YCoAl2 in Cmcm, +1% uniaxial strain along [100]
functional: PBEsol
remark: without LO-TO splitting
ω_max(Γ): 349 cm^-1

CdY2Ag in P4/mmm, on the lattice of MgY2Ag
functional: PBEsol
remark: without LO-TO splitting
ω_max(Γ): 144 cm^-1

FeGeN2 in P6_3/mmc
functional: HSE06
remark: without LO-TO splitting
ω_max(Γ): 783 cm^-1

2H-silicon, +1% uniaxial strain along [0001], other dimensions held
functional: HSE12
remark: without LO-TO splitting
ω_max(Γ): 528 cm^-1
measured: unstrained Si (4-layer polytype, P63/mmc): highest zone-centre phonon 516 cm⁻¹ (powder, Raman at room temperature)